CsSrCl3 (space group Cmcm), +1.5% biaxial strain in the (100) plane, other dimensions held by PBEsol+D3(BJ) (remark: doubtful: it relaxed to a cell whose proportions differ from the given one's by over 8%) => theoretical band gap 5.32 eV
tungsten diselenide, free-standing 2D crystal by PBE0@PBE => theoretical band gap 2.82 eV
CuPt-ordered In0.5Ga0.5Sb, at a pressure of 1.5 GPa by LDA => theoretical band gap 0.00 eV [experiment: In0.5Ga0.5Sb (alloy, F-43m) at ambient pressure: band gap 0.43 eV]
cadmium bromide, free-standing 2D crystal, fixed HgBr2 cell by HSE06@PBE => theoretical band gap 4.29 eV
tantalum nitride (space group I4_1md, no. 109), under biaxial strain of -0.5% in the (110) plane by PBEsol0 => theoretical band gap 1.49 eV [experiment: unstrained TaN (ε, hexagonal B35): band gap 0 eV (a metal, no gap)]
GeBiSbS4, sheet by PBE => theoretical band gap 0.00 eV
Cs4PCl (space group P-6m2, no. 187) by GW (G₀W₀@PBE) => theoretical band gap 1.10 eV
MgCdSn2O4 (space group Pm) by r²SCAN => theoretical band gap 0.83 eV
Sc2InN3 (space group Immm) by r²SCAN => theoretical band gap 1.56 eV
Mn3Ir intermetallic (space group P6_3/mmc, no. 194), uniaxially strained by +3% along [1-100] by WC => theoretical band gap 0.00 eV [experiment: unstrained Mn3Ir (L12 (AuCu3 type), Pm-3m): band gap 0 eV (metallic, no gap)]
cobalt indium phosphide Co2InP (space group P2_1, no. 4) by PBEsol => theoretical band gap 0.00 eV
ordered Ge0.125Si0.875 (space group Cm, no. 8) by AM05 => theoretical band gap 0.30 eV
ordered AlAs0.5Sb0.5 (space group P3m1, no. 156) by HSE06 => theoretical band gap 1.24 eV
AgTaO3 (space group R-3c) by vdW-DF => theoretical band gap 2.02 eV
barium hafnium oxide Ba2HfO4 (space group I4/mmm, no. 139) by optB88-vdW => theoretical band gap 3.52 eV
indium phosphide, uniaxially strained by -0.75% along [110] by HSE06@PBE => theoretical band gap 1.23 eV [experiment: unstrained InP (cubic (-43m), F-43m): band gap 1.35 eV]
GeSi2N4 (space group R3m, no. 160) by r²SCAN => theoretical band gap 3.13 eV
titanium dioxide (space group P4_2/mnm, no. 136), fixed HfO2 cell by LDA => theoretical band gap 1.44 eV [experiment: unstrained TiO2 (rutile, P42/mnm): band gap 3.05 eV (298 K)]
barium scandium tantalum oxide Ba2ScTaO6 (space group Pmm2, no. 25), uniaxially strained by +3% along [100] by B3LYP => theoretical band gap 2.84 eV [experiment: unstrained Ba2ScTaO6 (Fm-3m): band gap 4.66 eV (powder, diffuse reflectance)]
CrOI, sheet by PBEsol (remark: not the ground state) => theoretical band gap 0.18 eV
BaSrHfSnO6 (space group Pmmm, no. 47) by PBEsol => theoretical band gap 3.43 eV
lead hafnium titanium oxide Pb3HfTi2O9 (space group Cmmm, no. 65) by LDA => theoretical band gap 1.95 eV
ordered Ge0.75Si0.25 (space group P-4m2, no. 115), uniaxially strained by +2% along [001] by rev-vdW-DF2 => theoretical band gap 0.00 eV
BiLiOS (space group P4/nmm, no. 129) by r²SCAN => theoretical band gap 1.97 eV
GeSi2 (space group Imm2, no. 44) by GW (G₀W₀@PBE) => theoretical band gap 0.99 eV
scandium gallium nitride Sc2GaN3 (space group Immm, no. 71), at a pressure of 10 GPa by PBEsol => theoretical band gap 0.75 eV
TiAg intermetallic (space group Pm-3m, no. 221) by PW91 => theoretical band gap 0.00 eV
Ba3Al2ZrO8 (space group Cm) by PBEsol => theoretical band gap 2.68 eV
HfZrCN (space group R3m, no. 160) by r2SCAN+rVV10 => theoretical band gap 0.00 eV
chalcopyrite cadmium silicon arsenide, under biaxial strain of +3% in the (001) plane by B3LYP => theoretical band gap 1.14 eV [experiment: unstrained CdSiAs2 (chalcopyrite, I-42d): band gap 1.6 eV (298 K)]
barium lanthanum niobium oxide Ba2LaNbO6 (space group C2/m, no. 12) by r²SCAN => theoretical band gap 3.62 eV
Fe3Co4PtPd4 (space group Pmm2), -2.25% biaxial strain in the (010) plane, other dimensions held by r²SCAN => theoretical band gap 0.00 eV